Computed values

PET-OMat-S+D3(BJ) (machine-learned potential) gives GaScAlN3 in Imm2 a G_VRH of 137.7 GPa, a VRH Young's modulus of 345.2 GPa, a ν (Hill average) of 0.253, a longitudinal sound velocity v_l (polycrystalline) of 8.937 km s⁻¹, a v_t (polycrystal) of 5.137 km s⁻¹ and a Debye temperature derived from elastic moduli of 795.4 K.
SevenNet-0 (machine-learned potential) predicts that YCdInO4 in R3m has a formation enthalpy of -2.03 eV atom⁻¹.
PBE+U gives TlCoO2 in #33 an a-axis lattice constant of 5.994 Å, a b of 7.279 Å and a c of 5.817 Å.
PBEsol gives a two-dimensional (2D) nanosheet of ZrTe2 (biaxial in-plane strain ε = -0.75%) an E_vac − E_F of 4.93 eV.
PET-OMat-S (machine-learned potential) gives MgHgS2 in #115 a min. optical phonon freq. at Γ (imag. as negative) of 54.02 cm^-1.
In experiments on BaS (Fm-3m), the density is 4.25 g/cm³ (given as specific gravity) and a = 6.39 Å (rock salt). PBEsol gives NaCl-type BaS a density of 4.369 g/cm3, an average nearest-neighbor distance of 3.181 Å, an a-axis lattice constant of 6.362 Å and an average distance from the S site to its 6 nearest neighbors of 3.181 Å.
In the lab, Ga2S3 (Cc) shows a band gap of 3.05 eV (monoclinic, single crystal, 300 K, thermoreflectance). PBE+D3 gives monoclinic Ga2S3 in Cc a theoretical minimum direct band gap of 1.726 eV.
PET-OMat-S (machine-learned potential) gives RbHgBr3 in #221 a formation enthalpy of -1.07 eV atom⁻¹.
PET-OMAD-S (machine-learned potential) gives Sc4In3N7 in #166 a volume per atom of 11.7 Å3/atom.
r²SCAN predicts that MgCdZn4O6 in P2/m (+1.6% biaxial strain in the (001) plane, other dimensions held) (remark: doubtful) has a directionally averaged hole effective mass (harmonic mean) of 0.757 mₑ.
PET-OMAD-S (machine-learned potential) predicts that GaAlPSb in #25 ([010]–[001] shear strain: +4.5%) has an elastic strain energy of 6.507 meV per atom and a shearing stress of 1.894 GPa.
PBEsol gives a sheet of SbNbC2 (remark: doubtful) a valence band maximum below the vacuum level of 5.88 eV.
Experimentally, SiO2 (phase not stated) has a band gap of 9.0 eV (300 K). HSE06 predicts that SiO2 in #227 has a theoretical energy gap of 7.09 eV.
WC predicts that Ru3Co in Pmm2 (on the lattice of Ru3Rh) has a density of states N(E) averaged over approximately E_F ± 0.2 eV of 1.098 states/eV per atom, a ⟨v_F⟩ of 3.655 10⁵ m/s, a spin polarization P close to the Fermi level of -0.04 % and a maximum site-projected spin moment of 0.714 Bohr magnetons.
Stillinger-Weber (force field) gives Cd2SSe in #156 ((0001)-plane biaxial strain: -1.5%) a min. optical phonon freq. at Γ (imag. as negative) of 85.13 cm^-1.
MACE-MPA-0 (machine-learned potential) predicts that LaYLu2O6 in #164 has a G_VRH of 58.73 GPa, a VRH Young's modulus of 154.4 GPa, an elastic constant C11 of 231.4 GPa, an elastic constant C12 of 128.1 GPa, an elastic constant C13 of 84.52 GPa and an elastic constant C33 of 205.3 GPa.
PBE gives Al3As2Sb in #119 (+1.5% strain along [001], no Poisson relaxation) an electron band mass of 0.10 mₑ.
PBEsol predicts that TiGe2 in #139 has a formation enthalpy of -0.36 eV atom⁻¹.
AM05 gives AgTiAl2 in #187 a formation enthalpy of -0.24 eV atom⁻¹.
MACE-MPA-0+D3(BJ) (machine-learned potential) predicts that VSnS4 in #156 ((0001)-plane biaxial strain: -2.25%) has a volume per atom of 19.0 Å3/atom.
PBEsol gives a two-dimensional (2D) nanosheet of SnSe (biaxial in-plane strain ε = +1.5%) a conduction band minimum below the vacuum level of 3.57 eV.
In experiments on Fe (bcc, Im-3m) at ambient pressure, the C11 is 237 GPa (250 K), the C12 is 136 GPa (single crystal, 300 K, adiabatic) and the Poisson's ratio is 0.291. In experiments on Fe (α, Im-3m) at ambient pressure, the Young's modulus is 210 GPa (293 K) and the C44 is 116.4 GPa (single crystal). In experiments on Fe (α, bcc, Im-3m) at ambient pressure, the shear modulus is 84 GPa. MACE-MPA-0 (machine-learned potential) gives alpha-Fe (under 2 GPa pressure) a G_VRH of 100.9 GPa, a VRH Young's modulus of 259.9 GPa, an elastic constant C11 of 294.8 GPa, an elastic constant C12 of 159.5 GPa, an elastic constant C44 of 131.8 GPa and a ν (Hill average) of 0.288.
PBEsol predicts that LuAl3O6 in #146 (remark: doubtful: it includes the strain energy of another functional's geometry) has a formation enthalpy of -3.19 eV atom⁻¹.
PBE gives InAl2As3 in #156 a volume per atom of 25.4 Å3/atom.
rigid-ion Morse (force field) predicts that Ge3SiO8 in #47 has a volume per atom of 9.1 Å3/atom.
rev-vdW-DF2 gives Ge2SbS2I3 in #63 (under 2 GPa pressure) a volume per atom of 26.3 Å3/atom.
PET-OMat-S (machine-learned potential) gives RuPtCo4Si6 in #121 an incompressibility of 179 GPa.
PBEsol predicts that In2BP2As in #156 has a density of states N(E) averaged over approximately E_F ± 0.2 eV of 0.084 states/eV per atom, a G_VRH of 24.37 GPa, a VRH Young's modulus of 65.71 GPa, an elastic constant C11 of 88.62 GPa, an elastic constant C12 of 61.03 GPa and an elastic constant C13 of 47.26 GPa.
PET-OMat-S (machine-learned potential) gives ScIrSi3 in #107 (uniaxially strained by +3% along [110]) a volume per atom of 16.6 Å3/atom.
PBEsol predicts that Hf2Zr2CN2 in #160 ((0001)-plane biaxial strain: +0.75%) has an a-axis lattice constant of 3.239 Å, a c of 31.59 Å, a density of 10.06 g/cm3, an average nearest-neighbor distance of 2.258 Å, a shortest N nearest-neighbour distance of 2.236 Å and a longest N–X distance (X = first-shell neighbor) of 2.320 Å.
MACE-MPA-0 (machine-learned potential) gives TaVC2 in P-6 a min. optical phonon freq. at Γ (imag. as negative) of 91.10 cm^-1.
PET-OMat-S (machine-learned potential) gives Mn7FeNi8 in #69 (uniaxially strained by +0.5% along [100]) (remark: doubtful) an elastic strain energy of 0.025 meV per atom and an applied uniaxial stress (σ > 0 for tension) of 0.138 GPa.